Computed values

Crystal; Symmetry; System; experimental value; Functional; Result
TiHfSrBaO6; Pmmm; -1% uniaxial strain along [001]; -; AM05+U; calculated band gap 2.54 eV
PtNi; Pm-3m; on the lattice of NiHg; unstrained Ni0.5Pt0.5 (alloy, Fm-3m): saturation moment per atom = 0.22 μB (average moment per atom); DFT (PBE); net magnetization 0.62 Bohr magnetons per atom
wurtzite boron monophosphide; P63mc; -1.5% uniaxial strain along [11-20]; unstrained BP (F-43m): band gap = 2.0 eV (300 K); GFN1-xTB (tight binding); calculated band gap 2.43 eV
Mo6PtAl; P-4m2; +1.5% uniaxial strain along [100]; -; DFT (PBEsol); cell volume per atom 15.2 A^3/atom
AgLi4Cl5; R-3m; +2% uniaxial strain along [11-20]; -; DFT (PBE); cell volume per atom 18.3 A^3/atom
ZnSnPbCl6; P312; -; -; DFT (PBEsol); me* 0.33 mₑ
Ir4Ta2TiZrSi4; Pm; -; -; DFT (PBE); "d_min(Ti–first shell) 2.694 Å; d_max from Ti to its first coordination shell 2.973 Å"
In2AlAs2Sb; Imm2; +1% uniaxial strain along [001]; -; PBE+D3; "strain energy Es 0.405 meV atom⁻¹; axial stress under uniaxial loading (tensile positive) 0.474 GPa"